DFT results

- TiPd2Sn in P4/mmm: optB86b-vdW average volume per atom 17 Å³ per atom
- Zr-Ni-Pb compound Zr$_{2}$NiPb in P2$_{1}$/m: r2SCAN meta-GGA density 8.995 g cm⁻³, average nearest-neighbor distance 2.680 angstrom, lattice parameter a 5.784 angstrom, b 3.789 angstrom, c 7.935 angstrom, interaxial angle β in the conventional cell 107.8 °
- hafnium tantalum silicide HfTaSi in Ima2: r2SCAN meta-GGA EPC constant λ 0.376, mean free path of electrons at 300 K 5.339 nm
- C$_{2}$HgN$_{2}$S$_{2}$ in P2$_{1}$/c: HSE06+D3 average volume per atom 20 Å³ per atom; vs experimental value: C2HgN2S2 (C2/m): volume 20.12 Å³/atom (diffraction)